Computed values

RbFeO3 (space group No. 194) / r2SCAN+U / formation energy from the elements: -1.34 eV per atom
Mn2FeCo2 (space group No. 139) / r2SCAN / calculated E_gap: 0.00 eV
Mg2Cr(PO4)2 (space group No. 14) / r2SCAN+U / ρ: 3.29 g cm⁻³ / energy above the lowest-energy combination of other phases: 29 meV atom⁻¹
Li3Mg2Fe2N4 (space group No. 5) / r2SCAN+rVV10 / mean atomic volume: 10.1 A^3/atom
Ag2HgO2 (space group No. 92) / r2SCAN+rVV10 / magnetic moment: 0.00 μ_B/atom
LaSn (space group Fm-3m) / PBE / ρ: 6.01 g cm⁻³ / cohesive energy (E_coh): 4.27 eV per atom / total density of states (TDOS) at E_F: 1.14 per eV per atom
EuCN2 (europium(II) carbodiimide) (space group No. 58) / r2SCAN+U, with Eu²⁺ and U = 5 eV / lowest empty 4f level in r2SCAN+U: 12.0 eV / highest filled 4f level in r2SCAN+U: 1.6 eV
Rb2MnF6 (space group Fm-3m) / r2SCAN+U+rVV10 / ρ: 3.87 g cm⁻³ / energy above the lowest-energy combination of other phases: 7 meV atom⁻¹; vs experiment: density = 3.7 g/cm³ (cubic, K2PtCl6 type, flotation)
Hf2Co3Si (space group No. 194) / the learned potential PET-OMATPES, at its own relaxed structure and not DFT's / MLIP-relaxed volume: 13.28 A^3/atom / E_f (MLIP energies, MLIP-relaxed geometries): -0.543 eV per atom / formation energy with respect to competing phases, with relaxations and energies from the same ML interatomic potential: 33 meV atom⁻¹
B1 caesium hydride, start: HSE06 / derived from G0W0@HSE06 / G0W0 correction to the HSE06 band gap: 1.64 eV
natisite-type lithium titanosilicate / TASK / calculated difference between the minimum direct gap and the fundamental gap with the TASK functional: 0.24 eV
CsGaSiS4 (space group I222) / PBE / ρ: 2.60 g cm⁻³ / energy above the lowest-energy combination of other phases: -56 meV atom⁻¹ / cohesive energy (E_coh): 3.84 eV per atom
MnHf2Te2 (space group No. 139), non-spin-polarized / r2SCAN+rVV10 / calculated E_gap: 0.00 eV
TiFeGe (space group Pnma) / r2SCAN / maximum local magnetic moment: 2.49 Bohr magnetons / saturation magnetization: 0.55 T / magnitude of the spin polarisation P at the Fermi energy: 43 % / magnetic energy difference ΔE = E_other − E_FM (lowest-energy other order): 44 meV per magnetic atom
Mg2GaSi2N5 (space group No. 4) / r2SCAN / mean atomic volume: 10.8 A^3/atom
MgMn3NCl5 (space group No. 11) / r2SCAN+U+rVV10 / formation energy from the elements: -1.43 eV per atom
Pa2Sc2ZrPt5 (space group No. 63), non-spin-polarized / r2SCAN / ρ: 13.27 g cm⁻³ / cohesive energy (E_coh): 6.65 eV per atom / total density of states (TDOS) at E_F: 0.937 per eV per atom
Pt3BrCl5 (space group C2) / DD-r2SCANH with spin-orbit coupling / calculated E_gap: 2.66 eV
La2NiMnO6 (space group P21/c) / B3LYP / formation energy from the elements: -2.81 eV per atom
BaRuO4 (space group I-42m) / r2SCAN / maximum local magnetic moment: 0.80 Bohr magnetons / saturation magnetization: 0.00 T / magnetic energy difference ΔE = E_other − E_FM (lowest-energy other order): -12 meV per magnetic atom
NiAsS (nickel arsenide sulfide) (space group No. 18) / a learned potential, on a structure that the potential relaxed and DFT didn't / equilibrium volume V_0 from ML force field relaxation only (no DFT relaxation): 16.93 A^3/atom / E_f (MLIP energy and geometry, not DFT-relaxed): -0.336 eV per atom / MLP-predicted formation energy with respect to competing phases for a structure relaxed by the MLP only, without DFT: 95 meV atom⁻¹; vs experiment: NiAsS (P213): volume = 15.34 Å³/atom (diffraction)
Li3CuSiSe4 (space group No. 215) / HSE06 / calculated E_gap: 0.23 eV
NaV(SO4)2 (space group No. 12) / r2SCAN+U / ρ: 2.99 g cm⁻³ / energy above the lowest-energy combination of other phases: -11 meV atom⁻¹
CsSn2I5 (space group No. 140) / r2SCAN+rVV10 / formation energy from the elements: -0.86 eV per atom
sulvanite-type Cu3NbTe4 (space group P-43m) / r2SCANh / formation energy from the elements: -0.41 eV per atom
Mn2Be3Ge (space group No. 194) / r2SCAN / maximum local magnetic moment: 3.09 Bohr magnetons / saturation magnetization: 0.00 T / magnitude of the spin polarisation P at the Fermi energy: 0.0 % / magnetic energy difference ΔE = E_other − E_FM (lowest-energy other order): -5 meV per magnetic atom
Cd4OF6 (space group P-42m) / r2SCAN / mean atomic volume: 14.0 A^3/atom; vs experiment: Cd4OF6 (P42/nmc): volume = 13.82 Å³/atom (293 K, diffraction)
LaThAs2S2 (space group No. 99) / PBE / magnetic moment: 0.00 μ_B/atom
RbRuIF5 (space group No. 11) / r2SCAN+rVV10 / formation energy from the elements: -2.09 eV per atom
Zr2Ti6Ta (space group No. 156) / r2SCAN / mean atomic volume: 18.9 A^3/atom
Na2FeRuO4 (space group No. 10) / r2SCAN+U (remark: the magnetic order is undecided) / maximum local magnetic moment: 3.97 Bohr magnetons / saturation magnetization: 0.00 T / magnetic energy difference ΔE = E_other − E_FM (lowest-energy other order): -1 meV per magnetic atom
cubic cadmium difluoride / PBE / formation energy from the elements: -2.17 eV per atom; vs experiment: formation enthalpy = -700.4 kJ/mol, or -2.42 eV/atom (C1 (fluorite), 298.15 K)